crystal	symmetry	case	theory	remark	result	expt.
FeWSn2	P21	-	SCAN	-	magnetic moment 0.58 Bohr magnetons per atom	-
MnP-type zirconium monotelluride	-	-	optB86b-vdW	-	mean atomic volume 24.3 Å3/atom	volume = 24.20 Å³/atom (293 K, diffraction)
NiAgAl2	R3m	+3% biaxial strain in the (0001) plane	DFT-PBEsol	-	calculated E_g 0.00 eV	-
Mn3Fe3Sn2N2	P-4m2	+0.8% biaxial strain in the (100) plane	DFT-PBEsol	-	density of electronic states g(E) within roughly 0.2 eV on either side of the Fermi level 0.834 states/eV per atom; spin polarisation near the Fermi level -8.38 %; maximum spin magnetic moment on a single atom 2.361 μ_B	-
InGa3Al2P6	P3m1	-	AM05	-	harmonic mean of the directional hole effective masses 0.344 m_e	-
Pb2ScTaS6	Pmma	-	HSEsol	doubtful: it includes the strain energy of another functional's geometry	relative energy vs. C2/m ordering 16.59 meV per atom	-
Au3Ag2In2Sb3	Pm	-	DFT-PBEsol	-	density of electronic states g(E) within roughly 0.2 eV on either side of the Fermi level 0.353 states/eV per atom	-
TlGaSSe	P-6m2	-	SevenNet-l3i5+D3(BJ) (machine-learned potential)	doubtful: it relaxed to a cell whose proportions differ from the given one's by over 8%	formation energy per atom -0.36 eV atom⁻¹	-
sodium peroxide	P42/mmc	-	DFT-PBEsol	without LO-TO splitting	highest-frequency Γ mode without LO–TO splitting 411 cm-1	NaO (P-62m): highest zone-centre phonon = 793 cm⁻¹ (powder, Raman spectroscopy)
Cd2MgSe3	I-4m2	-	DFT-PBEsol	doubtful	ε(0) 9.6	-
K2BaMgP2O8	P-3m1	-1.5% biaxial strain in the (0001) plane	DFT (r2SCAN)	-	E_strain 4.970 meV per atom; avg. in-plane stress (+ = tension) -3.736 GPa	-
Ni2AgSn	Fm-3m	-	DFT-PBEsol	-	formation energy per atom -0.09 eV atom⁻¹	-
ordered Cd0.5Zn0.5Te	P-4m2	[100] axis strained by -1.5%, remaining dimensions unchanged	DFT-PBEsol	-	E_strain 1.882 meV per atom; uniaxial stress (+ tensile, − compressive) -1.141 GPa	-
HfVO4	R-3m	-	DFT-PBEsol	-	formation energy per atom -2.84 eV atom⁻¹	-
SnBeTe2	R-3m	3 GPa	DFT-PBE	-	density of electronic states g(E) within roughly 0.2 eV on either side of the Fermi level 0.276 states/eV per atom; avg. Fermi velocity v_F 7.272 10⁵ m/s	-
CsK2CoF5	P4/mbm	-	DFT (r2SCAN)	-	magnetic moment 0.33 Bohr magnetons per atom	-
rh-indium oxide	-	-	DFT-PBE	-	energy difference ΔE with respect to the Pbcn phase -19.69 meV per atom	-
ordered Sn0.25Si0.25Ge0.5	R3m	+3% biaxial strain parallel to (0001)	DFT-PBE	-	density of electronic states g(E) within roughly 0.2 eV on either side of the Fermi level 0.069 states/eV per atom; E_strain 17.40 meV per atom; avg. in-plane stress (+ = tension) 3.489 GPa	-
TaMnSi	Ima2	-	DFT-PBE	-	formation energy per atom -0.56 eV atom⁻¹	-
lithiated spinel lithium nickel oxide	-	-	DFT (r2SCAN)	doubtful: it includes the strain energy of another functional's geometry	relative energy vs. R-3m ordering 0.077 meV per atom	-
cubic perovskite strontium titanate	-	-	DFT (LDA)	-	mean electronic dielectric constant ε_∞ 6.354; zero-frequency electronic refractive index (directional average) 2.521; birefringence (n_e − n_o) 0.000	electronic permittivity = 5.1 (cubic perovskite, single crystal, ellipsometry), refractive index = 2.38 (cubic perovskite, at 633 nm, 298 K); SrTiO3 (phase not stated): size of the birefringence = 0.0024 (single crystal, fully 18O-substituted, approximate low-temperature maximum, under 1.40 kV/cm along [110], rotating analyzer)
AsNbO4	Cmmm	on the lattice of SbNbO4	DFT (LDA)	-	harmonic mean of the directional hole effective masses 1.741 m_e	-
MoVS2Se2	P3m1	-2.4% biaxial strain parallel to (0001)	PBE+D3(BJ)	-	unit-cell edge length a 3.136 angstrom; length of lattice vector c 12.28 angstrom; density ρ 5.858 g/cm³; average distance from each atom to its closest neighbor 2.397 angstrom; minimum first-shell distance around Mo 2.386 angstrom; longest Mo bond length in the first coordination shell 2.512 angstrom	-
ordered Ta0.5Nb0.5N	Pmmn	5 GPa	r2SCAN+rVV10	-	calculated E_g 0.00 eV	-